Computed values

1. orthorhombic InS [#58]: SevenNet-0 (machine-learned potential) (remark: doubtful: it relaxed to a cell whose proportions differ from the given one's by over 8%) mean atomic volume 25.9 Å^3/atom; vs experiment: volume = 23.29 Å³/atom (diffraction)
2. RbMoRuAs2 [I-4m2]: PET-OMAD-S (machine-learned potential) mean atomic volume 22.6 Å^3/atom